{"formula": "In2Si2O7", "sg": "C2/m, no. 12", "case": "substitutional N impurity at the O site (site 2 of 3), 7.14% N", "xc": "HSE06@PBE", "remark": "doubtful", "calculated largest Eg near the Fermi energy [eV]": 2.318}
{"formula": "RuNi3Si8", "sg": "Pm-3m, no. 221", "xc": "rSCAN", "electronic density of states near the Fermi level (within about 0.4 eV) [states/eV per atom]": 0.222}
{"formula": "Pb3Cd3SeS2Te3", "sg": "Cm", "xc": "PBE", "remark": "doubtful: the gap is so narrow that the bands may be inverted", "electron effective mass m* [m_0]": 0.18}
{"formula": "ZnSiN2", "sg": "R-3m, no. 166", "case": "(11-20) facet, 8.5 Å film", "xc": "rev-vdW-DF2", "ionisation energy [eV]": 5.61}
{"formula": "ordered Sn0.125Ge0.25Si0.625", "sg": "R3m, no. 160", "case": "neutral Sn vacancy, 32-atom cell", "xc": "r²SCAN", "remark": "doubtful: the moment doesn't fit the electron count, so bands are partly filled on this k-mesh", "M_tot per cell [Bohr magnetons]": 1.026, "maximum spin magnetic moment on a single atom [Bohr magnetons]": 0.141}
{"formula": "Ga3InP2As2", "sg": "Pm, no. 6", "xc": "PBEsol", "average volume per atom [A^3/atom]": 22.6}
{"formula": "ordered InAs0.5Sb0.5", "sg": "Pmn2_1, no. 31", "xc": "PBE", "calculated VBM–CBM gap [eV]": 0.00, "lab value": "InAs0.5Sb0.5 (alloy, zinc blende, F-43m): band gap 0.11 eV (film, 5 K, magneto-infrared transmission)"}
{"formula": "Co2B", "sg": "I4/mcm, no. 140", "xc": "WC", "electronic density of states near the Fermi level (within about 0.4 eV) [states/eV per atom]": 1.067, "spin polarisation of the electronic states near the Fermi level [%]": -44.67, "maximum spin magnetic moment on a single atom [Bohr magnetons]": 0.881, "lab value": "ordered moment 0.764 μB (for Co, saturation magnetization)"}
{"formula": "AlVLi2O4", "sg": "Pmmn, no. 59", "case": "(100) facet, 8.1 Å film", "xc": "PBEsol", "γ_surf [J/m²]": 0.71}
{"formula": "Ag2Co2Si3Ge", "sg": "Pm, no. 6", "xc": "PET-OMat-S (machine-learned potential)", "average volume per atom [A^3/atom]": 14.7}
{"formula": "moganite (SiO2)", "sg": "C2/c", "case": "(001) surface, 3.4 Å film", "xc": "HSE06@PBE", "ionisation energy [eV]": 9.73, "lab value": "SiO2 (amorphous): ionisation energy 9.4 eV"}
{"formula": "Zn4CdSe3Te2", "sg": "R3m, no. 160", "xc": "Stillinger-Weber (force field)", "VRH shear modulus G [GPa]": 27.52, "Young's modulus (Voigt–Reuss–Hill average) [GPa]": 72.60, "elastic constant C11 [GPa]": 119.0, "elastic constant C12 [GPa]": 54.49, "elastic constant C13 [GPa]": 41.45, "elastic constant C33 [GPa]": 95.45}
{"formula": "NiFeMn2", "sg": "P4mm, no. 99", "xc": "PBEsol", "remark": "doubtful", "total magnetic moment per atom [μ_B/atom]": 0.55}
{"formula": "Ga3InAl2Sb6", "sg": "Cm, no. 8", "xc": "PBEsol", "remark": "without LO-TO splitting", "maximum zone-center phonon frequency (no LO-TO splitting) [cm^-1]": 312}
{"formula": "BiAlCo2", "sg": "P2_1, no. 4", "case": "(001) facet, 5.0 Å film", "xc": "PBEsol", "calculated VBM–CBM gap [eV]": 0.00}
{"formula": "trigonal Te", "sg": "P3_221, no. 154", "case": "(10-11) facet, 8.4 Å film", "xc": "PBEsol", "calculated VBM–CBM gap [eV]": 0.00, "lab value": "bulk Te (P3121): band gap 0.33 eV"}